B3LYP gives triclinic potassium tetraborate (K2B4O7) (P-1, #2) a theoretical minimum vertical gap between the valence and conduction bands of 6.74 eV.
DFT (r2SCAN) predicts that orthorhombic samarium aluminate (SmAlO3) (Pnma, #62) (at the r2SCAN+D4 geometry) (remark: of the electrons alone, at long wavelengths) has an optical refractive index of 2.02 and a birefringence of 0.0408.
optB88-vdW gives full-Heusler GaHfPd2 a V/N of 16.5 Å³/atom.
DFT-PBEsol predicts that tetragonal holmium phosphate (HoPO4) (I41/amd, #141) has an elastic tensor component C33 of 380 GPa, an elastic tensor component C44 of 76.8 GPa and an elastic tensor component C66 of 19.4 GPa.
r²SCAN+rVV10 gives Magnéli phase violet tungsten oxide a net magnetization of 0.00 μB/atom.
r²SCAN+D4, with HSE06's ε∞ gives lithiophilite (lithium manganese phosphate) a static dielectric constant ε_0 of 9.1.
BEEF-vdW gives monoclinic mercurous sulfate (Hg2SO4) (P2/c, #13) a theoretical VBM–CBM gap of 2.13 eV.
AM05 predicts that A15 trivanadium silicide (Pm-3n, #223) has an a of 4.645 Å. When it is measured, a = 4.725 Å (cubic).
HSE06+D3 predicts that hexagonal Hg3AsS4Br (P63mc, #186) has a theoretical minimum vertical gap between the valence and conduction bands of 2.59 eV.
LC-ωPBE predicts that orthorhombic VCuRb2S4 (Fddd, #70) (structure relaxed with r2SCAN+rVV10) has a theoretical VBM–CBM gap of 7.14 eV.
r²SCANh predicts that cubic Cu2Mg (Fd-3m, #227) has a V/N of 14.2 Å³/atom. Experimentally, it has a volume of 14.42 Å³/atom (diffraction).
GLLB-SC gives tetragonal Tl6SI4 (P4/mnc, #128) (structure relaxed with r2SCAN+rVV10) a theoretical minimum vertical gap between the valence and conduction bands of 2.74 eV. Experiment gives it a band gap of 2.04 eV.
DFT-PBEsol predicts that monoclinic InRbS2 (C2/c, #15) has a V/N of 29.4 Å³/atom. Experiment gives it a volume of 29.33 Å³/atom (diffraction).
QSGW predicts that rhombohedral antimony triiodide (R-3, #148) (structure relaxed with r2SCAN+rVV10) has a theoretical minimum vertical gap between the valence and conduction bands of 3.29 eV. In experiments on it, the band gap is 2.2 eV.
hybrid DFT (HSE06) gives GdAs (Fm-3m) a V/N of 25.5 Å³/atom. Experimentally, it has a volume of 25.08 Å³/atom (diffraction).
HSE06+D3 gives cubic rubidium borohydride (F-43m, #216) an aggregate shear modulus of 9.08 GPa, an isotropic Young's modulus of 22.8 GPa, an effective isotropic Poisson ratio of 0.257, an elastic tensor component C11 of 40.3 GPa, an elastic tensor component C12 of 3.4 GPa and an elastic tensor component C13 of 3.4 GPa.